Calculated properties

crystal, space group, case, functional, remark, ionization potential [eV], measured
molybdomenite (PbSeO3), -, "(001) facet, t_film = 12.8 Å", DFT (PBEsol), -, 5.82, -
Sb2S3, #62, "two-dimensional crystal, 1 monolayer", PBE+D3(BJ), -, 5.39, -
rhombohedral WS2, -, "two-dimensional crystal, 5 ML", vdW-DF-cx, doubtful, 5.18, "WS2 (R3m): ionisation energy 5.74 eV (film, 1 layer)"
BiSbSeTe2, P2/m, "sheet, 2 layers", optB88-vdW, -, 5.17, -
scheelite WSrO4 (001) surface, -, t_film = 5.9 Å, DFT (PBEsol), -, 7.08, -
Cd2CaP2 (11-20) surface, #164, t_film = 6.5 Å, r2SCAN meta-GGA, -, 4.62, -
AlIn2Sb2As (11-20) surface, #156, t_film = 8.9 Å, DFT (PBEsol), -, 4.84, -
zincblende GaP (110) surface, #216, t_film = 3.9 Å, HSE06@PBE, -, 6.07, "ionisation energy 5.98 eV (single crystal, (110) face, 1x1 surface)"